First-principles data

Pb7Bi4Se13 (C2/m), -1% uniaxial strain along [100]
functional: PBEsol
length of lattice vector a: 13.86 Å
unit-cell parameter b: 4.221 Å
c-axis lattice parameter: 23.52 Å
crystallographic density D$_{x}$: 8.052 g/cm³
avg. NN distance r$_{NN}$: 2.887 Å
smallest first-neighbour distance of selenium: 2.772 Å
experiment: Pb7Bi4Se13 (C2/m): a = 13.991, b = 4.262, c = 23.432 Å (300 K, on the paper's own axes); unstrained Pb7Bi4Se13 (monoclinic, C2/m): density = 8.06 g/cm³ (single crystal, 100 K, calculated from X-ray cell, X-ray diffraction)

Mn$_{6}$IrPt (P$\bar{6}$m2), +1.5% biaxial strain in the (0001) plane
functional: PBEsol
DOS at the Fermi level: 0.803 states/eV per atom

ScInN$_{2}$ (R$\bar{3}$m), +4.5% uniaxial strain along [1-100]
functional: PBE
length of lattice vector a: 3.388 Å
c-axis lattice parameter: 15.66 Å
crystallographic density D$_{x}$: 6.186 g/cm³
avg. NN distance r$_{NN}$: 2.274 Å
smallest first-neighbour distance of nitrogen: 2.257 Å
longest N bond length in the first coordination shell: 2.459 Å

InGa$_{7}$PAs$_{7}$ (Cm)
functional: MACE-MPA-0 (machine-learned potential)
formation energy per atom: -0.33 eV/atom

cristobalite-type BAsO4 (I-4), +3% biaxial strain in the (001) plane
functional: PET-OMat-S (machine-learned potential)
energy relative to the unstrained structure: 4.571 meV per atom
avg. in-plane stress (+ = tension): 2.027 GPa

Pd
functional: revPBE
remark: doubtful: it includes the strain energy of another functional's geometry
structural energy difference ΔE relative to the hcp phase: -34.84 meV per atom

Ni (Fm-3m)
functional: PW91
electronic density of states near the Fermi level (within about 0.2 eV): 1.690 states/eV per atom
average v$_{F}$: 2.815 10⁵ m/s
spin polarization ratio near the Fermi energy: -79.36 %
maximum local spin moment: 0.636 μ_B
experiment: ordered moment = 0.6 μB (for Ni, reduced to saturation at 0 K)

TaS$_{2}$, two-dimensional crystal, +3% biaxial strain in its plane
functional: PBEsol
WF: 5.09 eV